Computed values

We ran r²SCAN on Na2CaSnSTe3 (Cm) (+3% biaxial strain in the (100) plane) (remark: without LO-TO splitting) and found that its highest zone-center phonon frequency is 306 cm⁻¹.

We ran PET-OMat-S (machine-learned potential) on Ru2NiCu (R-3m) (remark: without LO-TO splitting) and found that its highest zone-center phonon frequency is 255 cm⁻¹.

We ran GGA-PBEsol on AgPt (P4/nmm) (on the lattice of RuPt) (remark: without LO-TO splitting) and found that its highest zone-center phonon frequency is 249 cm⁻¹.

When NiZnF4 (I-4) is calculated with PET-OMat-S (machine-learned potential) (remark: without LO-TO splitting), the highest zone-center phonon frequency is 521 cm⁻¹.

When SrCaO2 (R-3m) is calculated with PET-OMAD-S (machine-learned potential) (remark: without LO-TO splitting), the highest zone-center phonon frequency is 451 cm⁻¹.

When ZnSiPSb (Cc) (-1.5% biaxial strain in the (001) plane) is calculated with GGA-PBEsol (remark: without LO-TO splitting), the highest zone-center phonon frequency is 465 cm⁻¹.

We ran PET-OMat-S (machine-learned potential) on Cu3N (Pm-3m) (+2.25% biaxial strain in the (001) plane) (remark: without LO-TO splitting) and found that its highest zone-center phonon frequency is 678 cm⁻¹. In experiments on Cu3N (cubic anti-ReO3, Pm-3m), the highest zone-centre phonon is 629.1 cm⁻¹ (film, FTIR reflectivity and transmissivity).

We ran PET-MAD-S 1.6 (machine-learned potential) on InGa2AlN2As2 (Pm) (remark: without LO-TO splitting) and found that its highest zone-center phonon frequency is 535 cm⁻¹.

We ran SevenNet-0 (machine-learned potential) on SrMgAu2Sn2 (P-3m1) (remark: without LO-TO splitting) and found that its highest zone-center phonon frequency is 173 cm⁻¹.

When Co3Al2Ge2 (Immm) is calculated with GGA-PBEsol (remark: without LO-TO splitting), the highest zone-center phonon frequency is 389 cm⁻¹.

When Na2Ga2S3Se (P3m1) (at 3 GPa) is calculated with rVV10 (remark: without LO-TO splitting), the highest zone-center phonon frequency is 340 cm⁻¹.

When BaPtAlSn2 (Imm2) is calculated with GGA-PBEsol (remark: without LO-TO splitting), the highest zone-center phonon frequency is 287 cm⁻¹.

We ran rVV10 on CuCN (P6mm) (remark: without LO-TO splitting) and found that its highest zone-center phonon frequency is 2188 cm⁻¹.

When CaZnGa (P63/mmc) is calculated with HSEsol (remark: without LO-TO splitting), the highest zone-center phonon frequency is 206 cm⁻¹.

We ran GGA-PBEsol on YTi2N3 (I4/mmm) (at 3 GPa) (remark: without LO-TO splitting) and found that its highest zone-center phonon frequency is 616 cm⁻¹.

When Zr2CrFe3 (R-3m) is calculated with HSE (remark: not the ground state; doubtful; without LO-TO splitting), the highest zone-center phonon frequency is 328 cm⁻¹.

We ran GGA-PBEsol on BeZn4SSe4 (R3m) (on the lattice of BeCd4SSe4) (remark: without LO-TO splitting) and found that its highest zone-center phonon frequency is 423 cm⁻¹.

We ran PET-OMat-S (machine-learned potential) on CuInSn (P4/nmm) (remark: without LO-TO splitting) and found that its highest zone-center phonon frequency is 151 cm⁻¹.

We ran GGA-PBEsol on BaTa2O6 (P-31m) (-0.8% biaxial strain in the (0001) plane) (remark: without LO-TO splitting) and found that its highest zone-center phonon frequency is 766 cm⁻¹.

When CdI2-type NiO2 is calculated with HSE06+D3 (remark: without LO-TO splitting), the highest zone-center phonon frequency is 711 cm⁻¹.

When W2GeSi3 (P4/mmm) is calculated with HSE (remark: without LO-TO splitting), the highest zone-center phonon frequency is 448 cm⁻¹.

We ran PET-OMat-S (machine-learned potential) on Y3GaAlN5 (I4mm) (remark: without LO-TO splitting) and found that its highest zone-center phonon frequency is 661 cm⁻¹.

When Ga3Al4P6As (R3m) is calculated with r²SCAN (remark: without LO-TO splitting), the highest zone-center phonon frequency is 479 cm⁻¹.

When CdAlNO (Pmc21) is calculated with MACE-MPA-0 (machine-learned potential) (remark: without LO-TO splitting), the highest zone-center phonon frequency is 652 cm⁻¹.